[GFN1-xTB (tight binding)] Ga3PAs2 (P-3m1): atomic volume = 19.2 A^3/atom
[HSE06] Hf2VSe3Te3 (P3m1, trigonal): magnetic moment = 0.15 μ_B/atom
[PBEsol] SnPSe2 (P21/m, monoclinic): atomic volume = 24.6 A^3/atom
[TM] BaPdBi2 (Cmcm) (remark: doubtful: it includes the strain energy of another functional's geometry): formation energy = -0.68 eV/atom
[PBEsol] CdHg5S2Te4 (P3m1, trigonal): C44 = 11.98 GPa, ν (Hill average) = 0.360, v_L (polycrystal) = 2.919 km s⁻¹, transverse acoustic velocity v_T in polycrystalline form = 1.365 km s⁻¹, Debye temperature (elastic) = 145.0 K
[r2SCAN] C14 ZrMn2 (P63/mmc, hexagonal), spins ferromagnetic: magnetic moment = 1.29 μ_B/atom
[LAK] SnC2N2S2 (P-1, triclinic): CBM effective mass = 1.29 m₀
[PBEsol] BaZrAs2 (P63/mmc, hexagonal), -1% biaxial strain in the (10-10) plane: atomic volume = 25.5 A^3/atom
[PBEsol] Ni3Ga (I4/mmm, tetragonal), +1.5% uniaxial strain along [110]: calculated bandgap energy = 0.00 eV; vs expt.: unstrained Ni3Ga (Cu3Au type, Pm-3m): band gap = 0 eV (a metal, no gap)
[r²SCAN+rVV10] Nb2MoSe4Te2 (P3m1, trigonal), -0.5% uniaxial strain along [1-100]: average Poisson strain = 0.115 %
[HISS] PbSnS2 (Amm2, orthorhombic), -1% biaxial strain in the (001) plane (remark: doubtful: the k-points may have missed a band edge, or a crossing of bands): calculated lowest direct bandgap = 1.858 eV
[MS2] Mg2SiO4 (P-3m1, trigonal): atomic volume = 10.4 A^3/atom; vs expt.: Mg2SiO4 (Pnma): volume = 10.33 Å³/atom (298 K, diffraction)
[WC] HfCo4Ga3 (I4/mmm, tetragonal): mean density of states in a window of roughly ±0.2 eV centred on E_F = 0.596 states/eV per atom
[LDA] Pd5Mn2Sb (I4/mmm, tetragonal) (remark: not the ground state): mean density of states in a window of roughly ±0.2 eV centred on E_F = 0.549 states/eV per atom, spin polarization ratio near the Fermi energy = -7.87 %, maximum local spin moment = 3.832 μ_B
[r2SCAN] Cu2InBTe4 (I-4, tetragonal): formation energy = -0.10 eV/atom
[r2SCAN] In4Al2SbAs5 (P3m1, trigonal): density = 5.061 g/cm³, average nearest-neighbour interatomic distance = 2.585 Å, cell length a = 4.253 Å, lattice parameter c = 21.15 Å, mean bond length between the Sb site and its 4 nearest neighbours = 2.720 Å